DFT results

* H2GaCl5 (P1): HSE06+D3(BJ) (remark: doubtful) harmonic mean of the directional hole effective masses 2.438 m0
* Sc2Zr3Zn2 (R3m): r²SCAN+SOC (remark: doubtful: it includes the strain energy of another functional's geometry) formation energy per atom -0.19 eV per atom
* rhombohedral ordered IrPTe0.25Se0.75 (R3), on the lattice of Ir4As4TeSe3: hybrid DFT (HSE06) lowest zone-centre optic mode frequency (negative when imaginary) 115.9 cm⁻¹
* In3Al2P3As2 (R3m), at 3 GPa: PET-MAD-S 1.6 (machine-learned potential) volume per atom 23.6 Å³/atom
* tetragonal AgCuPS4 (I-4): DFT (LDA) volume per atom 20.1 Å³/atom
* orthorhombic aluminum tetraoxycarbide (Cmc21), -1% uniaxial strain along [010]: PET-MAD-S 1.6 (machine-learned potential) strain-induced change in total energy 0.488 meV atom⁻¹, applied uniaxial stress (σ > 0 for tension) -1.249 GPa
* HfZrSnS6 (R3), at 2 GPa: PET-OMAD-S+D3(BJ) (machine-learned potential) lowest zone-centre optic mode frequency (negative when imaginary) 59.04 cm⁻¹
* tetragonal BaO2 (I4/mmm), +0.75% uniaxial strain along [110]: hybrid DFT (HSE06) volume per atom 16.6 Å³/atom; vs experiment: unstrained BaO2 (I4/mmm): volume 16.52 Å³/atom (diffraction)
* monoclinic HPbSeCl (C2/m): rVV10 formation energy per atom -0.61 eV per atom
* tetragonal BaYNO (P4/mmm): DFT-PBEsol (remark: without LO-TO splitting) maximum zone-center phonon frequency (no LO-TO splitting) 383 cm⁻¹
* trigonal Cd6S5Te (P3m1): DFT (r2SCAN) volume per atom 26.9 Å³/atom
* PbZn4Te3Se2 (C2/m): DFT (r2SCAN) (remark: without LO-TO splitting) maximum zone-center phonon frequency (no LO-TO splitting) 173 cm⁻¹
* triclinic SbP3 (P1): optB88-vdW calculated bandgap 0.00 eV
* monoclinic Ba3MoO6 (C2/m), +0.75% biaxial strain in the (001) plane: DFT-PBEsol lowest zone-centre optic mode frequency (negative when imaginary) 48.93 cm⁻¹, mean clamped-ion dielectric constant 4.938, long-wavelength refractive index n_∞ averaged over polarisation directions 2.222
* orthorhombic Y2CuGe (Amm2): DFT (r2SCAN) DOS within ~0.2 eV of E_F 0.630 states/eV per atom, average Fermi velocity 2.656 10⁵ m/s
* rhombohedral Mg3In2Se6 (R3): PET-OMat-S+D3(BJ) (machine-learned potential) formation energy per atom -0.88 eV per atom